In the lab, unstrained CaF2 (Fm-3m) shows a band gap of 12.6 eV.
Task: estimate the r²SCAN result for CaF2 (Fm-3m) (+2% biaxial strain in the (110) plane).
Answer: theoretical bandgap energy 7.85 eV

Q: What does evGW0@r2SCAN give for orthorhombic KNbO3 (#38)?
A: The theoretical direct band gap is 4.632 eV.

Task: estimate the r²SCAN result for rhombohedral SrLaAsS (#160) (shear strain of +1.8% between the [11-20] and [0001] directions) (remark: without LO-TO splitting).
Answer: highest-frequency Γ mode without LO–TO splitting 211 cm⁻¹

Q: What does r2SCAN+D3(BJ) give for trigonal Ag2TeI6 (#162) (remark: doubtful)?
A: The conduction-band effective mass is 0.55 m_e.

Measurements on YCu2In (Fm-3m) find a volume of 17.98 Å³/atom (diffraction).
Task: estimate the HSE06 result for L21 YCu2In.
Answer: cell volume per atom 18.3 Å^3/atom

Task: estimate the r²SCAN result for monoclinic SrGa2O4 (#5).
Answer: ΔE_f -2.44 eV atom⁻¹

Q: What does WC give for orthorhombic CaMg3AsSe2Cl (#71) (remark: doubtful: it includes the strain energy of another functional's geometry)?
A: The ΔE_f is -1.31 eV atom⁻¹.

Q: What does HSE06 give for trigonal Ti3Nb3C4Si2 (#156)?
A: The theoretical bandgap energy is 0.00 eV.

Task: estimate the PBEsol result for orthorhombic Mg2Cd2ZnSe5 (#44).
Answer: ΔE_f -0.84 eV atom⁻¹

Q: What does r²SCAN give for trigonal TlCdRhCl6 (#149)?
A: The conduction-band effective mass is 1.30 m_e.

Q: What does PBEsol give for rhombohedral ZnInF6 (#148) (remark: without LO-TO splitting)?
A: The highest-frequency Γ mode without LO–TO splitting is 537 cm⁻¹.

Q: What does TPSS give for trigonal Sn2TiS2Se4 (#164) (-1.5% isotropic strain within the (0001) plane) (remark: doubtful: the gap is so narrow that the bands may be crossed or inverted)?
A: The theoretical direct band gap is 0.108 eV.

Q: What does PBEsol give for tetragonal ZrRuPdGa (#119)?
A: The DOS within ~0.2 eV of E_F is 0.302 states/eV per atom, the average v_F is 6.317 10⁵ m/s, the shear modulus (VRH average) is 66.17 GPa, the polycrystalline Young's modulus (Hill) is 177.9 GPa, the elastic tensor component C11 is 237.7 GPa and the elastic tensor component C12 is 166.6 GPa.

Q: What does PET-OMat-S (machine-learned potential) give for tetragonal CoNiAg (#107) (remark: without LO-TO splitting)?
A: The highest-frequency Γ mode without LO–TO splitting is 251 cm⁻¹.

Task: estimate the r²SCAN result for orthorhombic LaLuO3 (uniaxial [100] strain of +2%) (remark: without LO-TO splitting).
Answer: highest-frequency Γ mode without LO–TO splitting 622 cm⁻¹

Task: estimate the r²SCAN result for TiSnO4 (I-4m2).
Answer: density 5.032 g/cm^3, mean nearest-neighbour distance 1.989 angstrom, average distance between Ti and its 6 nearest neighbours 1.984 angstrom and average distance between Sn and its 6 nearest neighbours 2.046 angstrom

Task: estimate the r²SCAN result for hexagonal ZrSi2 (#191).
Answer: DOS within ~0.2 eV of E_F 0.479 states/eV per atom, average v_F 7.922 10⁵ m/s, unscreened plasma energy averaged over polarisation directions 7.247 eV, intraband plasma frequency ω_p (E ∥ ab) 7.216 eV, Drude plasma frequency for light polarized along c 7.309 eV and ⟨ρλ⟩ (orientational average) 8.193 10⁻¹⁶ Ω m²

Task: estimate the rev-vdW-DF2 result for tetragonal Ca2PdSn (#123) (remark: doubtful).
Answer: DOS within ~0.2 eV of E_F 0.350 states/eV per atom and average v_F 7.636 10⁵ m/s

Task: estimate the PBEsol+DMFT result for hexagonal PtNi5 (#187) (+0.75% isotropic strain within the (0001) plane).
Answer: theoretical bandgap energy 0.00 eV

Q: What does SevenNet-l3i5 (machine-learned potential) give for Ag8Al (I4/mmm) (remark: without LO-TO splitting)?
A: The highest-frequency Γ mode without LO–TO splitting is 165 cm⁻¹.

Task: estimate the PBEsol result for tetragonal LiSrSb (#129).
Answer: elastic tensor component C33 47.85 GPa, elastic tensor component C44 26.15 GPa, ν_H 0.215, longitudinal acoustic velocity (polycrystalline average) 3.957 km/s, v_t (polycrystal) 2.384 km/s and Debye temperature Θ_D from the average sound velocity 261.6 K

Task: estimate the HSEsol result for orthorhombic LaIrRh (#74).
Answer: DOS within ~0.2 eV of E_F 0.301 states/eV per atom

Task: estimate the HSEsol result for tetragonal Ta5Re (#123).
Answer: lowest zone-centre optic mode frequency (negative when imaginary) 79.80 cm⁻¹

Task: estimate the rVV10 result for trigonal Sc2Ge (#164).
Answer: ΔE_f -0.20 eV atom⁻¹

Task: estimate the PET-MAD-S 1.6 (machine-learned potential) result for orthorhombic Ca2ThS4 (#65) (uniaxial [001] strain of -3%).
Answer: cell volume per atom 27.3 Å^3/atom

Q: What does r2SCAN+D3(BJ)-ATM give for rhombohedral Cs3Rb2CuSb2 (#166)?
A: The cell volume per atom is 41.2 Å^3/atom.

Q: What does r²SCAN give for tetragonal Hf3Nb5Ru4 (#139) (uniaxial [001] strain of -2%) (remark: without LO-TO splitting)?
A: The highest-frequency Γ mode without LO–TO splitting is 234 cm⁻¹.

Task: estimate the PBE0 result for hexagonal ScTeH (#187).
Answer: bulk modulus B 83 GPa

Q: What does HSE06 give for tetragonal SrMg3La2 (#123)?
A: The theoretical bandgap energy is 0.00 eV.

Task: estimate the PBEsol+U result for hexagonal BaZnOSe (#186).
Answer: average high-frequency dielectric constant 5.432, directionally averaged long-wavelength refractive index 2.331 and optical birefringence (extraordinary minus ordinary) -0.286

Task: estimate the SG4 result for rhombohedral Ge7STe6 (#166) (remark: doubtful: it includes the strain energy of another functional's geometry).
Answer: ΔE_f -0.11 eV atom⁻¹

Q: What does PET-OMat-S+D3(BJ) (machine-learned potential) give for monoclinic Sn2PtS4Se2 (#12)?
A: The cell volume per atom is 22.0 Å^3/atom.